First-principles data

Task: estimate the PET-OMat-S (machine-learned potential) result for Pd3Sn intermetallic [Fm-3m].
Answer: average volume per atom 16.5 Å^3/atom
Measurements on Pd3Sn (Pm-3m) find a volume of 15.61 Å³/atom (diffraction).

Q: What does DFT-r2SCAN give for Ga2Al6P6BiSb [Cm] (at 0.5 GPa)?
A: The average volume per atom is 22.6 Å^3/atom.

Q: What does AM05 give for BaCaZrTiO6 [P4mm]?
A: The average volume per atom is 13.6 Å^3/atom.

Q: What does DFT-r2SCAN give for TiNbMo14 intermetallic [Cmmm]?
A: The average volume per atom is 15.8 Å^3/atom.

Q: What does DFT-PBEsol give for Mg4Pt2PdCu intermetallic [R-3m]?
A: The average volume per atom is 15.3 Å^3/atom.

Task: estimate the rev-vdW-DF2 result for Sc2S2Se [R-3m].
Answer: average volume per atom 22.2 Å^3/atom

Q: What does DFT-PBEsol give for Ca2In [Cmcm] (remark: doubtful: the cell's symmetry or starting geometry may have kept it from a lower structure)?
A: The average volume per atom is 31.5 Å^3/atom.
Experimentally, Ca2In (Pnma) has a volume of 32.53 Å³/atom (diffraction).

Q: What does DFT-PBEsol give for HgZnSTe [R3m]?
A: The average volume per atom is 26.6 Å^3/atom.